Simulation summary

According to r2SCAN, Ca6N6OW2 (space group R-3) (under an applied pressure of 9 GPa) has a lattice constant a of 7.211 Å, a lattice constant c of 14.91 Å, a density of 5.253 g/cm³, a mean distance to the nearest neighbour of 2.079 Å, a shortest distance from W to its first shell of neighbours of 1.840 Å and a longest distance from W to its first shell of neighbours of 1.840 Å. In experiments on Xe (P63/mmc), a = 4.34 Å (film, 26 K). In experiments on Xe (solid, Fm-3m) at ambient pressure, the density is 3.64 g/cm³ (130 K). According to HSE06+D3, Xe (space group P63/mmc) (at 4.5 GPa) has a lattice constant a of 3.900 Å, a lattice constant c of 6.371 Å, a density of 5.196 g/cm³, a mean distance to the nearest neighbour of 3.900 Å, a shortest distance from Xe to its first shell of neighbours of 3.900 Å and a longest distance from Xe to its first shell of neighbours of 3.901 Å. Measurements on unstrained B2S4Sr (R-3) find a = 8.605, c = 21.542 Å (diffraction). At the HSE06 level, B2S4Sr (space group R-3) ((0001) plane strained biaxially by +1%) shows a lattice constant a of 8.752 Å, a lattice constant c of 22.03 Å, a density of 2.429 g/cm³, a mean distance to the nearest neighbour of 1.986 Å, a shortest distance from B to its first shell of neighbours of 1.789 Å and a longest distance from B to its first shell of neighbours of 1.810 Å. At the r2SCAN+D3(BJ) level, C6H8N2 (space group P21/c) (under an applied pressure of 3 GPa) shows a lattice constant a of 5.101 Å, a lattice constant b of 4.669 Å, a lattice constant c of 10.28 Å, a density of 1.528 g/cm³, a mean distance to the nearest neighbour of 1.148 Å and a shortest distance from N to its first shell of neighbours of 1.328 Å. According to rVV10, C2H14F4O5SZr (space group P-1) has a lattice constant a of 7.227 Å, a lattice constant b of 8.256 Å, a lattice constant c of 9.251 Å, a density of 2.073 g/cm³ and a mean distance to the nearest neighbour of 1.204 Å. At the r2SCAN level, HfTi3N2 (space group P4mm) (+1.5% uniaxial strain along [001]) shows a lattice constant a of 3.114 Å, a lattice constant c of 8.120 Å, a density of 7.386 g/cm³, a mean distance to the nearest neighbour of 2.111 Å, a shortest distance from Ti to its first shell of neighbours of 2.029 Å and a longest distance from Ti to its first shell of neighbours of 2.204 Å. According to HSE06, LiNaSSe3V2 (space group C2/m) ((001) plane strained biaxially by +1.5%) has a lattice constant a of 28.72 Å, a lattice constant b of 3.412 Å, a lattice constant c of 5.789 Å, a density of 4.799 g/cm³, a mean distance to the nearest neighbour of 2.513 Å and a shortest distance from V to its first shell of neighbours of 2.366 Å. At the r2SCAN level, F5SnV (space group Immm) (ferromagnetically ordered) shows a lattice constant a of 3.911 Å, a lattice constant b of 6.899 Å, a lattice constant c of 8.439 Å, a density of 3.861 g/cm³ and a mean distance to the nearest neighbour of 1.991 Å. According to HSE06+D3, C5H8Te3 (space group C2/c) has a lattice constant a of 11.90 Å, a lattice constant b of 8.664 Å, a lattice constant c of 9.937 Å, a density of 2.970 g/cm³, a mean distance to the nearest neighbour of 1.327 Å and a β of the conventional cell of 100.2 °. In experiments on CaGe2O5 (P-1), c = 6.862 Å (powder X-ray diffraction, on the paper's own axes). In experiments on unstrained CaGe2O5 (phase not stated), the density is 4.86 g/cm³. At the HSE06 level, CaGe2O5 (space group P-1) (+3% biaxial strain in the (010) plane) shows a lattice constant a of 5.618 Å, a lattice constant b of 5.475 Å, a lattice constant c of 7.108 Å, a density of 4.614 g/cm³, a mean distance to the nearest neighbour of 1.852 Å and a shortest distance from Ca to its first shell of neighbours of 2.307 Å. At the r2SCAN+rVV10 level, Sb2SiTe4 (space group R-3m) (R-3m ordering, 40% unlike pairs) shows a lattice constant a of 4.225 Å, a lattice constant c of 41.29 Å, a density of 6.103 g/cm³ and a mean distance to the nearest neighbour of 2.959 Å. At the PBEsol level, Co4CuPd (space group P-6) (+1.6% [11-20] uniaxial strain) shows a lattice constant a of 4.368 Å, a lattice constant c of 4.096 Å, a density of 9.843 g/cm³, a mean distance to the nearest neighbour of 2.480 Å, a shortest distance from Co to its first shell of neighbours of 2.459 Å and a longest distance from Co to its first shell of neighbours of 2.661 Å. According to r2SCAN, Co5MoNb6 (space group Immm) has a lattice constant a of 4.401 Å, a lattice constant b of 6.204 Å, a lattice constant c of 13.18 Å, a density of 8.747 g/cm³ and a mean distance to the nearest neighbour of 2.673 Å. In experiments on unstrained In3Pt2 (D5_13, P-3m1), a = 4.53, c = 5.51 Å. According to r2SCAN, In3Pt2 (space group P-3m1) (-2% [11-20] uniaxial strain) has a lattice constant a of 4.575 Å, a lattice constant c of 5.622 Å, a density of 12.14 g/cm³, a mean distance to the nearest neighbour of 2.740 Å, a shortest distance from Pt to its first shell of neighbours of 2.731 Å and a longest distance from Pt to its first shell of neighbours of 3.271 Å. At the r2SCAN level, HgSe3Te3Zn5 (space group P3m1) shows a lattice constant a of 4.217 Å, a lattice constant c of 20.83 Å, a density of 5.938 g/cm³, a mean distance to the nearest neighbour of 2.532 Å, a shortest distance from Hg to its first shell of neighbours of 2.658 Å and a longest distance from Hg to its first shell of neighbours of 2.797 Å. According to PBEsol, Ni4InSn2Sb (space group Pmm2) has a lattice constant a of 3.378 Å, a lattice constant b of 3.957 Å, a lattice constant c of 9.558 Å, a density of 9.211 g/cm³ and a mean distance to the nearest neighbour of 2.570 Å.